GGA-PBE run on Zr3Te2S (R32) finished: volume per atom = 22 Å³/atom
PET-OMat-S (machine-learned potential) run on Pd2IrNiSi8 (P2/m) (remark: doubtful: it relaxed to a cell whose proportions differ from the given one's by over 8%) finished: volume per atom = 15 Å³/atom
r²SCAN+D3(BJ) run on LiCuS (P63/mmc) finished: volume per atom = 14 Å³/atom
SevenNet-l3i5+D3(BJ) (machine-learned potential) run on aluminum oxide (R-3) finished: volume per atom = 9 Å³/atom; vs experimental value: Al2O3 (R-3c): volume = 8.47 Å³/atom (300 K, diffraction)
GGA-PBEsol run on cubic LAO (Pm-3m) finished: volume per atom = 11 Å³/atom; vs experimental value: volume = 11.08 Å³/atom (diffraction)
PET-OMAD-S+D3(BJ) (machine-learned potential) run on SnPt2S6 (C2/m) (remark: doubtful: it relaxed to a cell whose proportions differ from the given one's by over 8%) finished: volume per atom = 18 Å³/atom
PET-OMAD-S (machine-learned potential) run on SnGeSeTe (R3m) finished: volume per atom = 26 Å³/atom
GGA-PBE run on TiSiC2 (R3m) finished: volume per atom = 12 Å³/atom